{"compound": "Ti5Ge3", "space_group": "P63/mcm", "method": "DFT (LDA)", "density of states within about 0.4 eV of the Fermi level [states/eV per atom]": 0.738}
{"compound": "HfZrCN", "space_group": "No. 160", "system": "biaxial ε∥ = -1.6%, (0001) plane", "method": "DFT-PBEsol", "volume [Å³/atom]": 11.8}
{"compound": "ordered Hf0.5Zr0.5GeO4", "space_group": "No. 82", "system": "biaxial ε∥ = -3%, (001) plane", "method": "DFT-PBE", "strain normal to the (001) plane [%]": 2.875}
{"compound": "ordered NbAs0.25P0.75", "space_group": "No. 8", "method": "PET-OMAD-S (machine-learned potential)", "volume [Å³/atom]": 16.0}
{"compound": "CdGa2SiO6", "space_group": "P-6m2", "system": "on the lattice of CdIn2SiO6", "method": "DFT-PBEsol", "density of states within about 0.2 eV of the Fermi level [states/eV per atom]": 0.068}
{"compound": "VPd2Pb", "space_group": "No. 225", "method": "PET-OMat-S (machine-learned potential)", "remark": "not the ground state", "elastic constant C11 [GPa]": 103.0, "elastic constant C12 [GPa]": 124.8, "elastic constant C44 [GPa]": 44.79}
{"compound": "CdSbScS4", "space_group": "No. 82", "method": "PET-OMAD-S (machine-learned potential)", "formation energy [eV/atom]": -0.71}
{"compound": "WAg", "space_group": "No. 65", "method": "MACE-MPA-0 (machine-learned potential)", "remark": "doubtful: it relaxed to a cell whose proportions differ from the given one's by over 8%", "bulk modulus [GPa]": 201}
{"compound": "CsCl-type CaTl", "method": "SCAN", "volume [Å³/atom]": 27.8, "experiment": "volume 28.47 Å³/atom (diffraction)"}
{"compound": "GeSb2Te4", "system": "nanosheet", "method": "PW91", "remark": "doubtful", "electron affinity [eV]": 4.33}
{"compound": "MnLi", "space_group": "No. 221", "method": "PW91", "net magnetic moment [μB/atom]": 0.00}
{"compound": "VCd7Ge", "space_group": "No. 65", "method": "DFT-PBE", "largest spin moment on one atom [μB]": 2.400}
{"compound": "L12 PdCu3", "space_group": "Pm-3m", "system": "-2% biaxial strain in the (001) plane", "method": "DFT-PBEsol", "density of states within about 0.2 eV of the Fermi level [states/eV per atom]": 0.364, "energy relative to the unstrained cell [meV/atom]": 5.991, "mean in-plane stress, positive in tension [GPa]": -4.054}
{"compound": "Na2CO3", "space_group": "No. 12", "system": "+3% (001) biaxial strain, out-of-plane dimension fixed", "method": "PET-OMAD-S (machine-learned potential)", "energy relative to the unstrained cell [meV/atom]": 8.549, "mean in-plane stress, positive in tension [GPa]": 3.647}
{"compound": "BC8 Si", "method": "EDIP (force field)", "shear modulus (Hill average) [GPa]": 14.02, "Young's modulus (Hill average) [GPa]": 40.50, "energy relative to the diamond structure [meV/atom]": 224.4, "Poisson's ratio (Hill average)": 0.445, "Vickers hardness (empirical estimate) [GPa]": 2.117, "longitudinal speed of sound in a polycrystal [km/s]": 7.502, "experiment": "Si (Fd-3m): shear modulus 65.97 GPa (298 K), Poisson's ratio 0.279, longitudinal speed of sound 8.99 km/s (single crystal); Si (diamond, Fd-3m): Knoop hardness 1150 kgf/mm² (300 K); Si (phase not stated): Young's modulus 170 GPa (polycrystal, 298 K, polysilicon, uncertainty 10 GPa)"}
{"compound": "Cs2AuInCl6", "space_group": "Pmn21", "system": "at 2 GPa", "method": "HSE06@PBE", "calculated band gap [eV]": 2.08}
{"compound": "Al2NP", "space_group": "P3m1", "method": "DFT-PBE", "volume [Å³/atom]": 15.3}
{"compound": "ordered AlP0.75As0.25", "space_group": "No. 38", "system": "-1.2% [010] uniaxial strain", "method": "DFT-r2SCAN", "remark": "without LO-TO splitting", "highest zone-center phonon frequency [cm-1]": 436}
{"compound": "low cristobalite (SiO2)", "system": "biaxial ε∥ = +2.4%, (001) plane", "method": "DFT-PBEsol", "strain normal to the (001) plane [%]": 1.063}
{"compound": "Re3FeAs10", "space_group": "No. 2", "method": "DFT-PBE", "volume [Å³/atom]": 18.4}
{"compound": "Pb3ZrSn2O9", "space_group": "No. 35", "method": "DFT-PBE", "volume [Å³/atom]": 14.4}
{"compound": "KLaO2", "space_group": "R-3m", "method": "DFT-PBE", "remark": "doubtful", "hole mass (harmonic mean over directions) [m_e]": 1.367}
{"compound": "Pd6Si2Ge", "space_group": "No. 174", "method": "DFT-PBE", "remark": "doubtful: it includes the strain energy of another functional's geometry", "formation energy [eV/atom]": -0.63}
{"compound": "HfZrO4", "space_group": "P-4m2", "method": "GW (G₀W₀@PBE)", "calculated smallest direct gap [eV]": 5.909}
{"compound": "CuFe5Pt2", "space_group": "No. 65", "method": "MACE-MPA-0 (machine-learned potential)", "remark": "without LO-TO splitting", "highest zone-center phonon frequency [cm-1]": 229}
{"compound": "RuCoNi2", "space_group": "No. 160", "system": "keeping the FeCoNi2 lattice", "method": "DFT-PBEsol", "calculated band gap [eV]": 0.00}
{"compound": "FeRuP", "space_group": "Amm2", "method": "DFT-PBE", "density of states within about 0.2 eV of the Fermi level [states/eV per atom]": 0.887, "spin polarisation near the Fermi level [%]": -6.24, "largest spin moment on one atom [μB]": 2.407}
{"compound": "Ge7C", "space_group": "Amm2", "method": "DFT-r2SCAN", "volume [Å³/atom]": 21.1}
{"compound": "ordered W0.4Mo0.6", "space_group": "No. 12", "system": "-1.5% [100] uniaxial strain", "method": "DFT-r2SCAN", "density of states within about 0.2 eV of the Fermi level [states/eV per atom]": 0.498, "energy relative to the unstrained cell [meV/atom]": 4.396, "uniaxial stress, positive in tension [GPa]": -5.996}
{"compound": "Li8SiGeO8", "space_group": "Amm2", "system": "+1.6% uniaxial strain along [010], other dimensions held", "method": "DFT-PBEsol", "mean distance to the nearest neighbour [Å]": 1.816, "shortest distance from Si to its first shell of neighbours [Å]": 1.655, "longest distance from Si to its first shell of neighbours [Å]": 1.666}
{"compound": "ordered Hf0.5Zr0.5N", "space_group": "No. 123", "system": "-0.5% [110] uniaxial strain", "method": "DFT-PBE", "lattice constant a [Å]": 3.223, "lattice constant c [Å]": 4.568, "density [g/cm³]": 10.42, "mean distance to the nearest neighbour [Å]": 2.272, "shortest distance from N to its first shell of neighbours [Å]": 2.272, "longest distance from N to its first shell of neighbours [Å]": 2.286}
{"compound": "KTlAl2F8", "space_group": "Cmmm", "system": "+1% biaxial strain in the (001) plane", "method": "PET-OMat-S (machine-learned potential)", "energy relative to the unstrained cell [meV/atom]": 0.891, "mean in-plane stress, positive in tension [GPa]": 0.983}